Simulation summary

[PBEsol] RuOsAl2 (Fm-3m): E_form = -0.49 eV atom⁻¹
[r2SCAN] cubic CuNiLiSi (F4̄3m): E_form = -0.33 eV atom⁻¹
[r2SCAN] ScVNi6 (P63/mmc): E_form = -0.28 eV atom⁻¹
[r²SCAN+rVV10] spinel Al₂CdSe₄: E_form = -0.92 eV atom⁻¹
[r²SCAN+rVV10] cubic PdSiSe (P2₁3): E_form = -0.43 eV atom⁻¹
[r²SCAN+rVV10] monoclinic Bi₆NiBr (Cm): E_form = -0.10 eV atom⁻¹
[r²SCAN+rVV10] monoclinic PtSeS (C2/m): E_form = -0.43 eV atom⁻¹
[PBEsol] 2H-NbS₂ (P6₃/mmc): E_form = -1.12 eV atom⁻¹; vs observed: NbS2 (phase not stated): formation enthalpy -356 kJ/mol (298.15 K)
[r2SCAN] tetragonal TiLiNS (P4/nmm), treated as non-magnetic: E_form = -1.55 eV atom⁻¹
[r²SCAN+rVV10] hexagonal AcTlTe₂ (P6₃/mmc): E_form = -1.31 eV atom⁻¹
[r2SCAN] orthorhombic WTiP₂ (Imm2): E_form = -0.88 eV atom⁻¹
[r2SCAN] cubic Hg₃Y (Pm3̄m): E_form = -0.38 eV atom⁻¹
[r2SCAN] monoclinic NbCs₂SbO₆ (P2₁/m): E_form = -2.19 eV atom⁻¹
[r2SCAN] pyrite-type PtBi2 (Pa-3): E_form = -0.27 eV atom⁻¹
[r²SCAN+D4] 3R-WSe₂: E_form = -0.61 eV atom⁻¹; vs observed: WSe2 (P63/mmc): formation enthalpy -185.3 kJ/mol (298 K)
[vdW-DF-cx] rhombohedral NbInO₃ (R3̄): E_form = -2.17 eV atom⁻¹